Computed values

ordered Ge0.25Si0.75 (space group Pmmn, No. 59), (100) slab, 7.8 Å thick hydrogen-passivated film by GGA-PBEsol -> calculated lowest direct bandgap 1.118 eV
HfZr5N5 (space group C2/m, No. 12), (100) slab, slab thickness = 4.8 Å by HSE -> calculated band-gap energy 0.00 eV
B2NP (space group Pmn21, No. 31), (100) slab, slab thickness = 7.2 Å by GGA-PBEsol -> electron affinity (EA) 4.12 eV
LaAgOSe (space group P4/nmm), (100) surface, 4.1 Å film by r²SCAN -> electron affinity (EA) 3.15 eV
Sc4BiTe2Se (space group P2/m, No. 10) by GGA-PBEsol -> mean density of states in a window of roughly ±0.4 eV centred on EF 0.556 states/eV per atom
CaLa2P (space group R-3m, No. 166), (11-20) slab, slab thickness = 8.0 Å by r²SCAN -> mean density of states in a window of roughly ±0.2 eV centred on EF 1.183 states/eV per atom
ScPtGaAl (space group Cmc21, No. 36), cadmium replacing aluminum, 1-in-8 replacement by GGA-PBEsol -> mean density of states in a window of roughly ±0.4 eV centred on EF 0.434 states/eV per atom
NaN3 (space group R-3m, No. 166), neutral sodium-site vacancy, supercell of 32 atoms, under nitrogen-rich conditions by DFT-LDA (remark: doubtful: it includes the strain energy of another functional's geometry) -> defect formation energy 2.36 eV
Sc4C2Bi (space group R-3m, No. 166) by r2SCAN+SOC -> mean density of states in a window of roughly ±0.4 eV centred on EF 0.562 states/eV per atom
Ta2Ti3C5 (space group Immm, No. 71) by GGA-PBEsol -> softest optical mode frequency at q = 0 (negative if unstable) 113.6 1/cm
MgBiO3 (space group R-3, No. 148), (11-20) slab, slab thickness = 11.1 Å by HSE -> IP 6.61 eV
monoclinic HfO2 by GGA-PBEsol -> formation enthalpy -3.57 eV per atom; vs experiment: formation enthalpy -1145 kJ/mol, or -3.955 eV/atom (298 K, Barin thermochemical tables)